Simulation summary

When SnO2 in P3221 is calculated with PET-OMat-S (machine-learned potential), the elastic constant C44 is 10.30 GPa, the Poisson's ratio (Hill average) is 0.275, the longitudinal speed of sound in a polycrystal is 2.276 km/s, the transverse speed of sound in a polycrystal is 1.268 km/s and the elastic Debye temperature is 160.3 K. In experiments on SnO2 (P42/mnm), the transverse speed of sound is 3.81 km/s. In experiments on SnO2 (rutile, P42/mnm), the Poisson's ratio is 0.294 (298 K, Hill average from single-crystal constants, ultrasonic pulse), the longitudinal speed of sound is 6.91 km/s (polycrystal) and the Debye temperature is 563 K.
When Rb4PtNiH4 in P4/mmm is calculated with MACE-MPA-0 (machine-learned potential), the elastic constant C44 is 3.67 GPa, the Poisson's ratio (Hill average) is 0.307, the longitudinal speed of sound in a polycrystal is 2.309 km/s, the transverse speed of sound in a polycrystal is 1.220 km/s and the elastic Debye temperature is 141.0 K.
When HfCr2N3 in I4/mmm is calculated with MACE-MPA-0 (machine-learned potential), the elastic constant C44 is 43.83 GPa, the Poisson's ratio (Hill average) is 0.343, the longitudinal speed of sound in a polycrystal is 5.423 km/s, the transverse speed of sound in a polycrystal is 2.651 km/s and the elastic Debye temperature is 409.5 K.
We ran PET-MAD-S 1.6 (machine-learned potential) on Rb2CuBiF6 in P4/mmm and found that its elastic constant C44 is 11.66 GPa.
We ran rigid-ion Morse (force field) on MnZn5O6 in P3m1 and found that its elastic constant C44 is 36.17 GPa, its Poisson's ratio (Hill average) is 0.385, its longitudinal speed of sound in a polycrystal is 5.742 km/s, its transverse speed of sound in a polycrystal is 2.480 km/s and its elastic Debye temperature is 364.6 K.
We ran MACE-MPA-0 (machine-learned potential) on Mg2Co3Ni3C2 in P-4m2 and found that its elastic constant C44 is 57.70 GPa.
We ran PBE on ordered InP0.5As0.25Sb0.25 in P-42m (remark: doubtful) and found that its elastic constant C44 is 30.79 GPa, its Poisson's ratio (Hill average) is 0.309, its Vickers hardness (empirical estimate) is 3.253 GPa, its longitudinal speed of sound in a polycrystal is 3.935 km/s, its transverse speed of sound in a polycrystal is 2.069 km/s and its elastic Debye temperature is 222.7 K.
When Zr2CIn MAX phase is calculated with SevenNet-0 (machine-learned potential), the elastic constant C44 is 41.37 GPa, the Poisson's ratio (Hill average) is 0.346, the longitudinal speed of sound in a polycrystal is 5.021 km/s, the transverse speed of sound in a polycrystal is 2.435 km/s and the elastic Debye temperature is 307.6 K.
When InGa2P2As in P3m1 is calculated with PET-MAD-S 1.6 (machine-learned potential), the elastic constant C44 is 34.16 GPa, the Poisson's ratio (Hill average) is 0.262, the Vickers hardness (empirical estimate) is 5.819 GPa, the longitudinal speed of sound in a polycrystal is 5.021 km/s, the transverse speed of sound in a polycrystal is 2.852 km/s and the elastic Debye temperature is 332.7 K.
When sphalerite-type CdSe is calculated with r²SCAN, the elastic constant C44 is 22.43 GPa.
We ran PBE on ordered In0.75Al0.25P0.5Sb0.5 in R3m and found that its elastic constant C44 is 21.64 GPa, its Poisson's ratio (Hill average) is 0.290, its Vickers hardness (empirical estimate) is 3.512 GPa, its longitudinal speed of sound in a polycrystal is 4.092 km/s, its transverse speed of sound in a polycrystal is 2.226 km/s and its elastic Debye temperature is 238.1 K.
When ZrSiC2 in P3m1 is calculated with PBE (remark: doubtful: the cell is unstable against strain in DFT), the elastic constant C44 is 2.11 GPa and the Poisson's ratio (Hill average) is 0.407.
When Ga6SbAs5 in P3m1 is calculated with GFN1-xTB (tight binding), the elastic constant C44 is 21.77 GPa, the Poisson's ratio (Hill average) is 0.334, the Vickers hardness (empirical estimate) is 3.174 GPa, the longitudinal speed of sound in a polycrystal is 4.072 km/s, the transverse speed of sound in a polycrystal is 2.034 km/s and the elastic Debye temperature is 232.6 K.
We ran PBEsol on CsAlF4 in I-4m2 and found that its elastic constant C44 is 6.96 GPa, its Poisson's ratio (Hill average) is 0.326, its longitudinal speed of sound in a polycrystal is 2.748 km/s, its transverse speed of sound in a polycrystal is 1.397 km/s and its elastic Debye temperature is 174.2 K.
We ran PET-OMAD-S+D3(BJ) (machine-learned potential) on InGaS2 in R3m and found that its elastic constant C44 is 15.90 GPa.
We ran MACE-MPA-0 (machine-learned potential) on ZrTiCrN3 in P3m1 (remark: not the ground state) and found that its elastic constant C44 is 130.2 GPa.